Calculated properties

Task: estimate the r2SCAN result for AgAl₅ in No. 2.
Answer: density of states within about 0.2 eV of the Fermi level 0.310 states/eV per atom

Q: What does AM05 give for LaAgSb in No. 194?
A: The density of states within about 0.2 eV of the Fermi level is 0.661 states/eV per atom.

Q: What does LDA+U give for tetragonal rutile VO₂?
A: The density of states within about 0.2 eV of the Fermi level is 0.549 states/eV per atom, the spin polarisation near the Fermi level is 100 % and the largest spin moment on one atom is 1.137 μB.

In the lab, unstrained Sr2Cr3As2O2 (I4/mmm) shows an ordered moment of 2.19 μB (for Cr, 4 K, neutron powder diffraction).
Q: What does LDA give for Sr₂Cr₃As₂O₂ in No. 119 (-1% (001) biaxial strain)?
A: The density of states within about 0.2 eV of the Fermi level is 0.588 states/eV per atom, the spin polarisation near the Fermi level is 43.65 % and the largest spin moment on one atom is 3.079 μB.

Q: What does r2SCAN give for HfNbCu in P4/nmm (on the lattice of HfMoCu)?
A: The density of states within about 0.2 eV of the Fermi level is 0.726 states/eV per atom.

Q: What does SCAN give for TiS in No. 189?
A: The density of states within about 0.2 eV of the Fermi level is 0.576 states/eV per atom.

Task: estimate the LDA result for BaPbO₃ in No. 160.
Answer: density of states within about 0.2 eV of the Fermi level 0.232 states/eV per atom

Task: estimate the PBEsol result for Nb₅In in No. 189 (at the lattice parameters of Zr₅In).
Answer: density of states within about 0.2 eV of the Fermi level 1.483 states/eV per atom, Drude plasma energy (mean over directions) 3.225 eV, Drude plasma energy (in the basal plane) 3.218 eV, Drude plasma energy (along c) 3.239 eV, resistivity times mean free path, ρλ (mean over directions) 11.91 10⁻¹⁶ Ω m² and resistivity times mean free path, ρλ (in the basal plane) 12.23 10⁻¹⁶ Ω m²